DFT results

With PBEsol, we obtain for a (10-10)-oriented surface of wurtzite indium antimonide (film thickness 12.0 Å) an ionisation energy of 4.6 eV. When InSb (F-43m) is measured, the ionisation energy is 4.8 eV (photoemission threshold). With r2SCAN+D4, we obtain for the (11-20) surface of α-LiAlO2 in R-3m (8.4 Å film) an ionisation energy of 6.1 eV. Calculations on a two-dimensional (2D) nanosheet of boron nitride in P-6m2 (3-layer slab) with LDA yield an ionisation energy of 6.1 eV. Calculations on a (010)-oriented surface of SnSi2N4 in P2_1/m (film thickness 7.6 Å) with HSE06@PBE yield an ionisation energy of 6.4 eV. Calculations on a two-dimensional (2D) nanosheet of P-gold(I) bromide (4-layer slab) with revTPSS yield an ionisation energy of 5.3 eV. Calculations on a two-dimensional (2D) nanosheet of H3OF in Pnma (layer number N = 1) with PBE+D3(BJ) yield an ionisation energy of 8.9 eV. With LDA, we obtain for a (11-20)-oriented surface of Hg2AsI in R3m (film thickness 6.7 Å) an ionisation energy of 5.6 eV. Calculations on a (100)-oriented surface of Ga3As2P in I-4m2 (film thickness 8.0 Å) with r²SCAN yield an ionisation energy of 5.3 eV. Calculations on a two-dimensional (2D) nanosheet of Sb2SeTe2 in R3m (layer number N = 1) with PBE+D3(BJ) (remark: doubtful) yield an ionisation energy of 5.4 eV. Calculations on a (010)-oriented surface of M'-type lutetium tantalate (film thickness 5.4 Å) with PBEsol yield an ionisation energy of 7.8 eV. With PW91, we obtain for a (001)-oriented surface of titanium dioxide(B) (film thickness 6.3 Å) an ionisation energy of 6.7 eV. As measured, TiO2 (P42/mnm) has an ionisation energy of 7.36 eV (single crystal, (001) face, photoelectron spectroscopy). With PBE, we obtain for a (110)-oriented surface of LiAgF2 in I-42d (film thickness 3.7 Å) an ionisation energy of 6.4 eV. With WC, we obtain for the (110) surface of InGa2P3 in Cmc21 (11.6 Å film) an ionisation energy of 5.4 eV. Calculations on the (110) surface of cubic SrF2 in Fm-3m (6.1 Å film) with PBEsol yield an ionisation energy of 6.3 eV. As measured, SrF2 (Fm-3m) has an ionisation energy of 10.96 eV (printed as work function, counted from valence band top). With r2SCAN+rVV10, we obtain for a two-dimensional (2D) nanosheet of Janus SnSSe (3-layer slab) (remark: doubtful) an ionisation energy of 6.7 eV. With PBEsol, we obtain for the (11-20) surface of ferroelectric LiTaO3 in R3c (7.8 Å film) an ionisation energy of 7.0 eV. Calculations on a (001)-oriented surface of InScAl2O6 in P2_1/c (film thickness 7.7 Å) with vdW-DF-cx yield an ionisation energy of 6.0 eV. With PBE, we obtain for a (110)-oriented surface of Cs2LiCl3 in Cmcm (film thickness 8.4 Å) an ionisation energy of 5.3 eV. With revPBE, we obtain for a two-dimensional (2D) nanosheet of ordered GeS0.5Se0.5 (remark: doubtful) an ionisation energy of 4.2 eV. Calculations on the (0001) surface of ilmenite-type ZnSnO3 in R-3 (4.8 Å film) with WC yield an ionisation energy of 6.6 eV. With PBE+D3, we obtain for a two-dimensional (2D) nanosheet of antimony sulfide in R-3m (3-layer slab) an ionisation energy of 5.4 eV. With rVV10, we obtain for a two-dimensional (2D) nanosheet of MoSeTe in P6_3mc (layer number N = 1) (remark: doubtful) an ionisation energy of 4.9 eV. Calculations on a sheet of Bi2Sb2STe5 in Pm (1 layer) with PBE+D3 (remark: doubtful) yield an ionisation energy of 5.3 eV. Calculations on the (100) surface of ZrO2 in P42/nmc (5.4 Å film) with PBE yield an ionisation energy of 4.7 eV. Calculations on the (100) surface of SnCO4 in I-4 (4.8 Å film) with HSE06@PBE yield an ionisation energy of 9.2 eV. With PBEsol, we obtain for a (11-20)-oriented surface of GaAl2P3 in P3m1 (film thickness 5.8 Å) an ionisation energy of 5.6 eV. With PBE, we obtain for a (110)-oriented slab of indium phosphide (t ≈ 8 Å, outermost P atoms replaced with N) an ionisation energy of 4.8 eV. Calculations on a (100)-oriented surface of ordered InP0.8As0.2 in I-4m2 (film thickness 6.4 Å) with revPBE+D3(BJ) yield an ionisation energy of 5.0 eV. With vdW-DF-cx, we obtain for a (010)-oriented surface of ordered CsK0.5Rb0.5S3 in Cm (film thickness 7.6 Å) an ionisation energy of 4.0 eV. Calculations on a (11-20)-oriented surface of ordered In0.2Ga0.2Al0.6As in R3m (film thickness 8.2 Å) with PBE yield an ionisation energy of 5.2 eV. Calculations on a two-dimensional (2D) nanosheet of ordered W0.5Mo0.5Te2 in Pmma (2-layer slab) with PBEsol yield an ionisation energy of 4.7 eV. Calculations on a two-dimensional (2D) nanosheet of arsenic selenide in C2/m (2-layer slab) with LDA yield an ionisation energy of 5.1 eV.